Simulation summary

formula  symmetry  experiment  theory  incompressibility [GPa]
ClF$_{2}$In$_{3}$  No. 11  -  r2SCAN+rVV10  23
delta-WN  P-6m2  bulk modulus = 342 GPa (powder, hydrostatic volume compression)  r²SCAN  402
Ga$_{2}$Ir$_{7}$Pr$_{3}$  No. 166  -  r²SCAN  193